Calculated properties

Cd2SeBr2 (P-3m1) by HSE06+D3 → enthalpy of formation -0.8 eV/atom
zirconium beryllium boride ZrBeB (#194) by r²SCAN+rVV10 → mass density 5.26 g/cm^3, ΔE vs. competing phases 22 meV atom⁻¹, cohesive energy 6.03 eV/atom, D(E<sub>F</sub>) 0.36 per eV per atom
cesium silver bismuth chloride Cs<sub>2</sub>AgBiCl<sub>6</sub> (#164) by DFT (r2SCAN) → electronic dielectric constant 3.26
Ga<sub>5</sub>SbP<sub>4</sub> (#44) by hybrid DFT (HSE06) → enthalpy of formation -0.4 eV/atom
Li2(BF4)(BH4) (P-4) by hybrid DFT (HSE06) → calculated minimum direct band gap 8.55 eV
tantalum iron phosphide TaFeP (#216), temperature: 300 by Boltzmann equation in r²SCAN → r2SCAN direction-averaged lattice thermal conductivity κ<sub>L</sub> at 300 K 38.8 W/m·K
La-Ir-In-Ga compound LaIr<sub>2</sub>In<sub>6</sub>Ga<sub>3</sub> (#191) by DFT (PBEsol) → volume 21 Å³/atom
Ti3HgC (Pm-3m) by DFT (PBEsol) → enthalpy of formation -0.6 eV/atom
skutterudite SrOs<sub>4</sub>Sb<sub>12</sub> by a learned potential, at 300 K with vibrations, on a structure that the potential relaxed and DFT didn't → V(300 K) from an ML potential including phonons 24.00 Å³/atom
zinc chloride ZnCl<sub>2</sub> (#166) by r²SCAN+rVV10 → effective mass of electrons 0.58 m₀
ZrPdSn (F-43m) by r²SCAN+rVV10 → volume 21 Å³/atom; vs expt.: volume 21.05 Å³/atom (diffraction)
YSbO<sub>2</sub>I<sub>2</sub> (#8) by optB86b-vdW → mass density 5.84 g/cm^3